Computed values

compound; symmetry; case; functional; remark; result; lab value
Hf2TiSiO8; I-4m2, no. 119; ε = +2.4% along [110], all other strain components zero; HSE03; -; theoretical band gap Eg 5.21 eV; -
GdAlO3; R-3c; +1% uniaxial strain along [1-100]; DFT-PBE; doubtful: the cells may differ in a second way, such as a distortion that only some of them made, so their differences needn't come from the stated change; "directionally averaged hole effective mass (harmonic mean) 1.849 m₀; ΔE vs. the undeformed cell 0.493 meV atom⁻¹; σ (uniaxial, tension positive) 3.051 GPa"; -
AlB2-type YB2; P6/mmm; -1% uniaxial strain along [11-20]; PET-MAD-S 1.6 (machine-learned potential); -; "ΔE vs. the undeformed cell 1.206 meV atom⁻¹; σ (uniaxial, tension positive) -3.151 GPa"; -
chalcopyrite copper aluminium diselenide; -; -; PET-OMat-S (machine-learned potential); -; V/N 22.2 Å³ per atom; volume = 21.54 Å³/atom (diffraction)
TmNi2BSi; Cmcm, no. 63; -; DFT-PBE; -; heat of formation -0.56 eV atom⁻¹; -
WReSSe3; P3m1; at 1 GPa; PBE+D3(BJ); -; "DOS near EF (about ±0.2 eV) 0.577 states/eV per atom; maximum spin magnetic moment on a single atom 0.000 μB"; -
Cr2AlBi; P21; +3% biaxial strain in the (001) plane, other dimensions held; DFT (LDA); doubtful; ΔE vs. the undeformed cell 23.96 meV atom⁻¹; -
L12 Ni3Fe; Pm-3m; -; DFT (LDA); -; magnetic moment per atom 1.14 μB/atom; saturation moment per atom = 1.22 μB (single crystal, 300 K, atomically ordered, volume magnetization)
ordered Si0.5Ge2.5C; P3m1, no. 156; -; r2SCAN+rVV10; -; DOS near EF (about ±0.2 eV) 0.262 states/eV per atom; -
ZrTaNb4N6; C2/m, no. 12; -1% isotropic strain within the (100) plane; PET-OMat-S (machine-learned potential); -; V/N 11.1 Å³ per atom; -
Ti3MoAl8; Imm2, no. 44; [100] axis strained uniaxially by -1%; PET-OMat-S (machine-learned potential); -; "ΔE vs. the undeformed cell 0.398 meV atom⁻¹; σ (uniaxial, tension positive) -0.839 GPa"; -
InGaAsSb; Pm, no. 6; -1.5% isotropic strain within the (010) plane; DFT-PBEsol; -; V/N 27.9 Å³ per atom; -